We ran DFT-PBEsol on CaLiP in P6₃/mmc and found that its direction-averaged hole mass mh (harmonic mean) is 0.252 m_0, its polycrystalline shear modulus in the Voigt-Reuss-Hill approximation is 44.42 GPa, its VRH-averaged elastic modulus E is 104.3 GPa, its stiffness matrix element C11 is 126.6 GPa and its stiffness matrix element C12 is 27.73 GPa.
We ran SG4 on Cs₂Na₂OAt₂ in I4/mmm (remark: without LO-TO splitting) and found that its highest Γ-point phonon frequency is 289 cm^-1.
We ran DFT-r2SCAN on Ta₄Cr₃ in P6/mmm (+1.2% [0001] uniaxial strain) and found that its minimum optical phonon frequency ω_min at the Γ point (imaginary modes negative) is 109.4 cm^-1.
Experiment gives CsPbI3 (Pnma) a formation enthalpy of -538.9 kJ/mol (solution calorimetry in DMSO). We ran PET-OMat-S (machine-learned potential) on cesium lead iodide in I4/mcm and found that its ΔHf is -1.16 eV per atom.
When NbMo₂RuN₄ in P3m1 is calculated with DFT-r2SCAN, the cell volume per atom is 10.2 Å^3/atom.
When Sr₃LaY₃O₉ in R3 is calculated with MVS (remark: doubtful), the direction-averaged hole mass mh (harmonic mean) is 2.252 m_0.
When Zn₂Ga₂S₅ in P3̄m1 is calculated with r2SCAN+D3(BJ), the direction-averaged hole mass mh (harmonic mean) is 0.726 m_0.
We ran DFT-PBEsol on SrCaO2 in P4/mmm (3 + 3 superlattice) and found that its direction-averaged lattice contribution to the thermal conductivity at 300 K is 5.773 W/m-K, its in-plane (⊥ c) lattice thermal conductivity at 300 K is 6.167 W/m-K, its κL,c(300 K) is 4.986 W/m-K and its orientation-averaged phonon thermal conductivity at 300 K for isotopically pure material is 5.792 W/m-K.